MnO2 (I4/m): calculated and measured properties

Density
- calculated, r2SCAN+U+rVV10: 4.31 g/cm³
- calculated, r2SCANh: 4.35 g/cm³
- calculated, r2SCAN+rVV10: 4.36 g/cm³
- calculated, DFT (r2SCAN): 4.32 g/cm³
- calculated, r2SCAN+U: 4.27 g/cm³
- calculated, hybrid DFT (HSE06): 4.34 g/cm³
- measured: 4.21 g/cm³ (α)
- measured: 4230 kg/m³, or 4.23 g/cm³ (cryptomelane, α)

Volume
- calculated, r2SCAN+U+rVV10: 11.16 Å³/atom
- calculated, hybrid DFT (HSE06): 11.08 Å³/atom
- calculated, DFT (r2SCAN): 11.14 Å³/atom
- calculated, r2SCANh: 11.05 Å³/atom
- calculated, r2SCAN+U: 11.26 Å³/atom
- calculated, r2SCAN+rVV10: 11.04 Å³/atom
- measured: 11.43 Å³/atom (diffraction)

Band gap
- calculated, r2SCAN+U+rVV10: 1.89 eV
- calculated, r2SCAN+rVV10: 1.43 eV
- calculated, DFT (r2SCAN): 1.42 eV
- calculated, r2SCANh: 2.61 eV
- calculated, G0W0@HSE06: 3.22 eV
- calculated, hybrid DFT (HSE06): 3.06 eV
- calculated, PBEsol with ACBN0's U's: 1.63 eV
- calculated, r2SCAN+U: 1.87 eV
- measured: 1.3 eV (α)

Néel temperature
- calculated, r2SCAN+U: 106 K
- measured: 24.5 K (α, bulk)

Lattice thermal conductivity at 300 K
- calculated, r2SCAN+U: 62 W/(m K)
- measured: 0.65 W/(m K) (thermal conductivity, α, 300 K, n-type, hydrothermally synthesized sample)